compound, symmetry, system, theory, remark, result, measured
delafossite copper(I) gallium oxide, -, +0.8% strain applied along the [0001] axis, DFT-LDA, -, strain-induced change in total energy 0.970 meV per atom; axial stress under uniaxial loading (tensile positive) 3.715 GPa, -
ordered Ge0.625Si0.375, "Cm, #8", biaxially strained by -2% in the (010) plane, HSE, -, calculated Eg 0.77 eV, -
CuPdSr2P2, "P-6m2, #187", -, GGA-PBEsol, -, calculated Eg 0.00 eV, -
CaAl2O4, P21/m, -0.8% biaxial strain in the (001) plane, GGA-PBEsol, without LO-TO splitting, ω_max(Γ) 759 cm⁻¹, -
BiLaO2S, "P2_1/m, #11", -, HSE, -, ω_max(Γ) of the simulation cell 470.6 cm⁻¹, -
Pt2ZrSe6, "P-3m1, #164", -, HSE06+D3(BJ), -, frequency of the lowest Γ-point optical mode (negative values denote imaginary frequencies) 35.10 cm⁻¹, -
Pb2SrCs2Se4, "C2/m, #12", biaxially strained by -0.5% in the (001) plane, SevenNet-l3i5 (machine-learned potential), -, atomic volume 38.7 Å³ per atom, -
MnTi3, "Immm, #71", at a pressure of 6 GPa, r2SCAN+rVV10, -, atomic volume 14.5 Å³ per atom, -
SnTi2PbSrO8, "Cm, #8", -, r2SCAN-L, doubtful, CBM effective mass 4.34 m₀, -
LaCaNaF6, "P3, #143", "-3% equibiaxial strain in (0001), other strain components zero", r²SCAN, without LO-TO splitting, ω_max(Γ) 433 cm⁻¹, -
SnCu4In, "F-43m, #216", in the AgCu4Sn lattice, GGA-PBEsol, -, electron-phonon coupling constant λ 0.231; electron MFP at room temperature 19.47 nm, -
TaAg3S3Te, "R3m, #160", -, GGA-PBEsol, -, Debye temperature from elastic constants 173.0 K, -
yttrium sesquisulfide (Y2S3), "Fddd, #70", in the Sc2S3 lattice, HSE, -, calculated Eg 1.81 eV, "unstrained Y2S3 (monoclinic, P21/m): band gap 2.58 eV"
AgKSe, "P4/nmm, #129", +3.6% [001]/[110] shear strain, r²SCAN, -, strain-induced change in total energy 1.306 meV per atom; shear component of the stress tensor 0.447 GPa, -
BeK2Rb2As2, "R-3m, #166", -, DFT-LDA, -, formation enthalpy -0.42 eV/atom, -
Sc2Sr2Si2PN5, "P1, #1", -, MACE-MPA-0+D3(BJ) (machine-learned potential), -, formation enthalpy -1.31 eV/atom, -
SnPbIn2KRb, "Imm2, #44", -, GGA-PBEsol, -, ω_max(Γ) of the simulation cell 136.1 cm⁻¹; ΔE_mix vs. P4mm Rb2In2PbSn and P4mm K2In2PbSn 1.321 meV per atom, -
AlNi2W, "P4/mmm, #123", -, r²SCAN, -, ρ(300 K) 19.2 micro-ohm cm, -
Zr3C, "Immm, #71", -, GGA-PBEsol, -, calculated Eg 0.00 eV, -
PtMn2Fe, "P4/mmm, #123", -, GGA-PBEsol, doubtful, atomic volume 11.8 Å³ per atom, -
iron thiochromite (FeCr2S4), "C2/m, #12", at a pressure of 12 GPa, r²SCAN, without LO-TO splitting, ω_max(Γ) 480 cm⁻¹, "FeCr2S4 (cubic spinel, Fd-3m) at ambient pressure: highest zone-centre phonon 380 cm⁻¹ (single crystal, FIR reflectivity)"
GeSi6C, "P3m1, #156", biaxially strained by +0.5% in the (0001) plane, HSE, -, atomic volume 18.0 Å³ per atom, -
Nb3K2RbO9, "P3m1, #156", -, GGA-PBEsol, -, static εr 38.0, -
ZnCuIr2, "P4mm, #99", +1.5% strain applied along the [100] axis, vdW-DF2, -, DOS within ~0.2 eV of EF 0.951 states/eV per atom; Fermi velocity averaged over the Fermi surface 2.984 10⁵ m/s; strain-induced change in total energy 1.931 meV per atom; axial stress under uniaxial loading (tensile positive) 2.311 GPa, -
TaAl2C3, "P-3m1, #164", biaxially strained by +1% in the (10-10) plane, r²SCAN, -, DOS within ~0.2 eV of EF 0.278 states/eV per atom; strain-induced change in total energy 3.023 meV per atom; mean biaxial stress (tension positive) 4.558 GPa, -
pseudocubic Si3P4, P-43m, -, GGA-PBEsol, -, compression modulus 74 GPa, -
orthorhombic chromium monoboride, -, +1.2% [100]/[010] shear strain, SCAN+rVV10, -, DOS within ~0.2 eV of EF 0.592 states/eV per atom; Fermi velocity averaged over the Fermi surface 3.649 10⁵ m/s; strain-induced change in total energy 0.860 meV per atom; shear component of the stress tensor 2.801 GPa, -
SnPdZr, "P6_3mc, #186", -, WC, -, DOS within ~0.2 eV of EF 0.279 states/eV per atom, -
Cd3MgS3Se, "P3m1, #156", at a pressure of 2 GPa, r²SCAN, -, frequency of the lowest Γ-point optical mode (negative values denote imaginary frequencies) 30.30 cm⁻¹, -
Zr3S3Se2Te, "Cm, #8", "+1.5% equibiaxial strain in (001), other strain components zero", r2SCAN+D3(BJ), -, mean distance to the closest neighbouring atom 2.625 angstrom; min. Se–1NN distance 2.671 angstrom; maximum first-shell bond length around selenium 2.735 angstrom, -
PtIrScMg, "P4mm, #99", -, r²SCAN, -, calculated Eg 0.00 eV, -
SrNa2SiO4, "I-42m, #121", -, SCAN, -, atomic volume 13.0 Å³ per atom, -